{"formula": "LiBeP", "sg": "P6₃/mmc", "xc": "revTPSS", "hole mass (harmonic mean over directions) [m_e]": 0.466}
{"formula": "Fe₃Ni₂", "sg": "P4/mmm", "xc": "GGA-PBEsol", "density of states within about 0.2 eV of the Fermi level [states/eV per atom]": 0.708, "spin polarisation near the Fermi level [%]": -18.61, "largest spin moment on one atom [μB]": 2.488, "magnetocrystalline anisotropy (positive for an easy axis) [meV/atom]": 0.048, "magnetocrystalline anisotropy per volume (positive for an easy axis) [MJ/m³]": 0.713, "orbital moment of the most magnetic element [μB]": 0.051, "measured": "Fe0.6Ni0.4 (alloy, Fm-3m): ordered moment 2.44 μB (polycrystal, for Fe, 298 K, disordered, neutron scattering); Ni0.4Fe0.6 (alloy, Fm-3m): magnetic anisotropy constant 0.001 MJ/m³ (single crystal, 298 K, nominal composition)"}
{"formula": "SrAg₂SnS₄", "sg": "I222", "case": "-2.4% uniaxial strain along [010]", "xc": "BLYP", "remark": "doubtful: it relaxed to a cell whose proportions differ from the given one's by over 8%", "volume [Å³/atom]": 27.4}
{"formula": "Fe₇Pt", "sg": "Cmmm", "case": "on the lattice of Fe7Ni", "xc": "GGA-PBEsol", "density of states within about 0.2 eV of the Fermi level [states/eV per atom]": 0.948, "spin polarisation near the Fermi level [%]": 25.95, "largest spin moment on one atom [μB]": 2.334}
{"formula": "SiF₄", "sg": "C2/c", "xc": "DD-RSH-CAM", "computed smallest direct gap [eV]": 16.12}
{"formula": "Cu₄SnSb", "sg": "P4mm", "xc": "OFR2", "volume [Å³/atom]": 15.6}
{"formula": "Sc₅FeAg₄", "sg": "P4/mmm", "xc": "MACE-MPA-0 (machine-learned potential)", "volume [Å³/atom]": 19.3}
{"formula": "CsAuZnSe₂", "sg": "Cmme", "xc": "GW (G0W0 from r2SCAN)", "computed band gap [eV]": 3.02}
{"formula": "Ba2Ag4CuGe3", "sg": "P-4m2", "xc": "DFT-LDA", "remark": "doubtful: it includes the strain energy of another functional's geometry", "formation energy [eV/atom]": -0.26}
{"formula": "Sr₄HgPb₂", "sg": "R3̄m", "xc": "r²SCAN", "formation energy [eV/atom]": -0.72}
{"formula": "MgZrAu", "sg": "P-62m", "xc": "HSE", "density of states within about 0.2 eV of the Fermi level [states/eV per atom]": 0.496, "elastic constant C11 [GPa]": 155.4, "elastic constant C12 [GPa]": 65.98, "elastic constant C13 [GPa]": 111.2, "elastic constant C33 [GPa]": 102.9, "elastic constant C44 [GPa]": 74.79}
{"formula": "NpCuPO", "sg": "P4/nmm", "xc": "PBEsol+SOC", "magnetic moment [μB/atom]": 0.67}
{"formula": "BaZrO3", "sg": "P21/m", "case": "on the lattice of BaTiO3", "xc": "HSE", "computed band gap [eV]": 4.69, "measured": "unstrained BaZrO3 (Pm-3m): band gap 5.02 eV (powder, diffuse reflectance)"}
{"formula": "BeZnSn₂As₄", "sg": "I4̄", "xc": "PET-MAD-S 1.6 (machine-learned potential)", "volume [Å³/atom]": 23.8}
{"formula": "Hf₂Co", "sg": "I4/mcm", "xc": "GGA-PBEsol", "volume [Å³/atom]": 17.2}
{"formula": "Ru13Ir3", "sg": "P4/mmm", "xc": "r²SCAN", "density of states within about 0.4 eV of the Fermi level [states/eV per atom]": 0.982, "spin polarisation near the Fermi level [%]": -8.75, "largest spin moment on one atom [μB]": 0.985}